1. cubic Laves phase Cr2Nb, substitutional Re impurity at the Cr site (ReCr), site fraction 1/16: HSE06 hybrid DFT density of states N(E) averaged over approximately EF ± 0.4 eV 0.709 states/eV per atom
2. PtY2 (#62), substitutional Al impurity at the Pt site (AlPt), site fraction 1/8: r2SCAN meta-GGA density of states N(E) averaged over approximately EF ± 0.4 eV 0.888 states/eV per atom
3. MgO4V2 (#156): MS0 (remark: doubtful: the cell isn't fully relaxed) density of states N(E) averaged over approximately EF ± 0.4 eV 0.422 states/eV per atom, spin polarization near EF 99.99 %, maximum atom-resolved spin moment 1.940 μB [lab value: MgO4V2 (tetragonally distorted spinel, I-4m2): ordered moment = 0.47 μB (for V, neutron diffraction)]
4. C2GeSi13 (#8), substitutional P impurity at the Si site (PSi) (site 1 of 10), site fraction 1/26: GFN1-xTB (tight binding) density of states N(E) averaged over approximately EF ± 0.4 eV 0.164 states/eV per atom